Simulation summary

SrSnS3 in Pnma was studied in r²SCAN, where its net moment equals 0.00 μB per atom.
Within r²SCAN, TaRe2Si2 in I4/mmm is found to have a net moment of 0.00 μB per atom.
Within HSE06+D3, ThZnAsN in P4/nmm is found to have a net moment of 0.00 μB per atom.
tetragonal barium peroxide in I4/mmm was studied in HSE06, where its computed least direct gap equals 3.82 eV.
Within VASP (RPBE), the Pd3Ag/Pd(111) system at a strain of −2% and a temperature of 20 °C is found to have a d-band centre of -1.59 eV, a lowest exchange energy with the second layer of 0.20 eV, a CO adsorption energy of -1.62 eV and a CO coverage of 0.50 ML.
Within HSE06+D3, YSI in Pmmn is found to have a computed band gap of 3.30 eV.
Within GGA-PBE, VPt in P4/mmm is found to have a volume of 14.3 Å³ per atom. In the lab, it shows a volume of 14.08 Å³/atom (diffraction).
Within r²SCAN, Ti2ON2 in Iba2 is found to have a computed least direct gap of 1.36 eV.
AuPb2 in P63mc was studied in r²SCAN+rVV10, where its volume equals 26.8 Å³ per atom. When AuPb2 (I4/mcm) is measured, the volume is 25.13 Å³/atom (diffraction).
Within r²SCAN, Y3Ni2B2N3 in I4/mmm is found to have a density of 6.18 g/cm³, an energy above competing phases of -4 meV/atom, a cohesive energy of 6.21 eV/atom and a states at Fermi level of 0.26 per eV per atom.
Within DD-r²SCANH, α-spodumene (LiAlSi2O6) is found to have a computed band gap of 9.84 eV.
CaThSc2Si2 in P21/m was studied in r²SCAN, where its energy of formation equals -0.59 eV per atom.
Within PBE phonon scattering with HSE06-matched bands in an energy-diffusion equation, a 1-micrometre layer of In2AsP containing 2 × 10¹⁵ dopant atoms per cubic centimetre is found to have an electrons' drift velocity at breakdown of 0.456 10⁷ cm/s.
PaReO6(1 0 1) in Fd-3m was studied in r²SCAN, where its surface energy equals 0.40 J/m².
CsBe2AlS4 in Ima2 was studied in r²SCAN+rVV10, where its volume equals 24.9 Å³ per atom.
ThCr2Si2-type SrCo2Si2(0 0 1) (spin-restricted) was studied in GGA-PBE, where its surface energy equals 1.06 J/m².
4H-SiC, doped with 10^20.65 cm⁻³ Al, grown at 2200 °C with anion share 1 and 10^0 bar of hydrogen was studied in our DFT code (r²SCAN) (remark: hydrogen from H2 or its compound with the anion, whichever gives it the lower chemical potential; in holes, at the solubility limit), where its log10 of the doping limit per cm³ equals 20.65.
BiNiSe in P213 was studied in r²SCAN+rVV10, where its volume equals 19.7 Å³ per atom.
zinc-blende indium phosphide in F-43m was studied in r²SCAN+rVV10, where its density equals 4.75 g/cm³, its energy above competing phases equals -251 meV/atom and its cohesive energy equals 3.45 eV/atom. When it is measured, the density is 4.79 g/cm³ (theoretical density) and the cohesive energy is 157.4 kcal/mol, or 3.413 eV per atom (sphalerite, heat of atomization from formation and evaporation heats).
Within r²SCAN+D4, 1T-Nb2CS2 is found to have a volume of 16.2 Å³ per atom. In experiments on it, the volume is 15.82 Å³/atom (diffraction).
Zn_Al in Al2TeS2 in I41md was studied in r²SCAN+rVV10, against HSE06's band edges, where its defect's donor level, below the conduction-band bottom equals 3.52 eV, its defect's acceptor level, above the valence-band top equals 0.87 eV and its defect's deepest level, from the nearer band edge equals 0.87 eV.
In3BrCl2 in Cm was studied in r²SCAN, where its net moment equals 0.00 μB per atom.
PtW6Mo12Se36 in P3m1 was studied in r²SCAN+rVV10, where its energy of formation equals -0.66 eV per atom.
Within our DFT code (r²SCAN), GaN co-doped with 10^17.8 cm⁻³ Mg and 10^17.45 cm⁻³ Ge and grown at 1100 °C with an anion share of 1 is found to have a Fermi level at 300 K of 0.225 eV and an acceptor level of 0.218 eV.